{"formula": "Al2Ga3N2Sb3", "sg": "Cm", "xc": "WC", "volume per atom [Å3/atom]": 20.2}
{"formula": "sodium manganese oxide Na5MnO5", "sg": "C2/c", "case": "ferromagnetic", "xc": "HSE06", "net magnetization [μB per atom]": 0.18}
{"formula": "fluorite-type LaH2", "case": "uniaxially strained by +1.5% along [001]", "xc": "r2SCAN", "volume per atom [Å3/atom]": 15.2, "experiment": "unstrained LaH2 (Fm-3m): volume 15.17 Å³/atom (diffraction)"}
{"formula": "CdSc2SnO6", "sg": "P-6m2", "case": "at 9 GPa", "xc": "PBEsol", "calculated bandgap energy [eV]": 0.00}
{"formula": "rock-salt VC", "sg": "Fm-3m", "xc": "GFN1-xTB (tight binding)", "bulk modulus B [GPa]": 213}
{"formula": "ordered Hf0.5Ti0.5", "sg": "C2", "xc": "PBE", "E_form [eV per atom]": 0.02}
{"formula": "zinc tin oxide ZnSnO2", "sg": "P4mm", "xc": "MACE-MPA-0+D3(BJ) (machine-learned potential)", "remark": "without LO-TO splitting", "highest-frequency Γ mode without LO–TO splitting [cm^-1]": 532}
{"formula": "TiSiO4", "sg": "P321", "xc": "PBEsol", "theoretical density [g/cm^3]": 2.041, "avg. NN distance rNN [angstrom]": 1.701}